Comparing methods with experiment: lattice constant c

Fe3S (I-4)
- calculated, PBEsol: 4.273 Å
- expt.: 4.509 Å (Cr3P type, 298 K)

Lu2CoGa3 (P63/mmc)
- calculated, PBE: 6.827 Å
- expt.: 6.823 Å (diffraction)

Ce2CN2O2 (P-3m1)
- calculated, PBEsol: 8.254 Å
- expt.: 8.361 Å (powder X-ray diffraction)

zircon-type ScPO4
- calculated, HSE06: 5.777 Å
- calculated, PBE0: 5.778 Å
- calculated, PBE: 5.822 Å
- calculated, r2SCAN: 5.802 Å
- calculated, LDA: 5.736 Å
- calculated, PBEsol: 5.787 Å
- calculated, MS2: 5.778 Å
- calculated, HSE06+D3: 5.758 Å
- expt.: 5.796 Å (tetragonal)
- expt.: 5.792 Å (powder X-ray diffraction)
- expt.: 5.791 Å (diffraction)